{"compound": "O6Pb3S", "space_group": "No. 11", "method": "r2SCAN+rVV10", "magnetic moment [μB per atom]": 0.0}
{"compound": "L21 Co2GaMn", "method": "DFT (r2SCAN)", "magnetic moment [μB per atom]": 1.1, "observed": "saturation moment per atom = 0.975 μB (L2_1 full Heusler, single crystal, 50 K, vibrating sample magnetometry)"}
{"compound": "B4CTa3", "space_group": "No. 194", "method": "DFT (r2SCAN)", "magnetic moment [μB per atom]": 0.0}
{"compound": "LiPSr", "space_group": "No. 62", "method": "LAK", "magnetic moment [μB per atom]": 0.0}
{"compound": "Cu3Zr5", "space_group": "No. 193", "method": "DFT (r2SCAN)", "magnetic moment [μB per atom]": 0.2}
{"compound": "Co2CuO4", "space_group": "No. 141", "method": "r2SCANh", "magnetic moment [μB per atom]": 0.0}
{"compound": "Cu2MgS2", "space_group": "No. 137", "method": "HSEsol", "magnetic moment [μB per atom]": 0.0}
{"compound": "Br2Cl8ISb", "space_group": "No. 2", "method": "r2SCAN+rVV10", "magnetic moment [μB per atom]": 0.0}
{"compound": "ClF3Si", "space_group": "No. 160", "method": "r2SCAN+rVV10", "magnetic moment [μB per atom]": 0.0}
{"compound": "GaHfS3", "space_group": "P3m1", "method": "r2SCAN+rVV10", "magnetic moment [μB per atom]": 0.0}
{"compound": "CrN2Y", "space_group": "No. 166", "method": "DFT (r2SCAN)", "magnetic moment [μB per atom]": 0.0}
{"compound": "CrCuOs", "space_group": "No. 164", "method": "DFT (PBE)", "magnetic moment [μB per atom]": 0.0}
{"compound": "CsFrI6Sn2", "space_group": "No. 225", "method": "r2SCAN+rVV10", "magnetic moment [μB per atom]": 0.0}
{"compound": "Cu9K2S6", "space_group": "No. 162", "method": "DFT (r2SCAN)", "magnetic moment [μB per atom]": 0.0}
{"compound": "CaFNa3O8S2", "space_group": "No. 42", "method": "hybrid DFT (HSE06)", "magnetic moment [μB per atom]": 0.0}
{"compound": "CsSi", "space_group": "I-4", "method": "r2SCAN+rVV10", "magnetic moment [μB per atom]": 0.0}
{"compound": "BaCuSe3Sm", "space_group": "No. 63", "method": "DFT (PBE)", "remark": "4f moments left out", "magnetic moment [μB per atom]": 0.0}
{"compound": "NaLi5YSb3", "space_group": "P63mc", "method": "hybrid DFT (HSE06)", "magnetic moment [μB per atom]": 0.0}
{"compound": "C6Cs2FeLiN6", "space_group": "No. 225", "method": "r2SCAN+rVV10", "remark": "the magnetic order is undecided", "magnetic moment [μB per atom]": 0.1}
{"compound": "Li2YGa", "space_group": "Fm-3m", "method": "DFT (PBE)", "magnetic moment [μB per atom]": 0.0}
{"compound": "Li2MnSn", "space_group": "No. 129", "method": "DFT (r2SCAN)", "magnetic moment [μB per atom]": 0.0}
{"compound": "CrKMnSe2", "space_group": "No. 119", "method": "hybrid DFT (HSE06)", "magnetic moment [μB per atom]": 0.0}
{"compound": "Sn2Ti3V3", "space_group": "No. 155", "method": "DFT (r2SCAN)", "magnetic moment [μB per atom]": 0.0}
{"compound": "Al4Mn3N10Si3", "space_group": "No. 5", "method": "DFT (r2SCAN)", "magnetic moment [μB per atom]": 0.0}
{"compound": "TlTiF4", "space_group": "C2/c", "method": "r2SCAN+rVV10", "remark": "the magnetic order is undecided", "magnetic moment [μB per atom]": 0.2}
{"compound": "AsBaCsP6", "space_group": "No. 11", "method": "r2SCAN+rVV10", "magnetic moment [μB per atom]": 0.0}
{"compound": "FeN5W2", "space_group": "No. 20", "method": "DFT (r2SCAN)", "magnetic moment [μB per atom]": 0.0}
{"compound": "AuBiHgS3", "space_group": "No. 9", "method": "r2SCAN+rVV10", "magnetic moment [μB per atom]": 0.0}
{"compound": "NOSbTh2", "space_group": "No. 67", "method": "hybrid DFT (HSE06)", "magnetic moment [μB per atom]": 0.0}
{"compound": "LiCoAlH5", "space_group": "P4/nmm", "method": "DFT (r2SCAN)", "magnetic moment [μB per atom]": 0.0}
{"compound": "CsInI4", "space_group": "I41", "method": "DFT (PBE)", "magnetic moment [μB per atom]": 0.0}
{"compound": "FeO7ReV", "space_group": "No. 146", "method": "r2SCAN+U", "remark": "the magnetic order is undecided", "magnetic moment [μB per atom]": 0.4}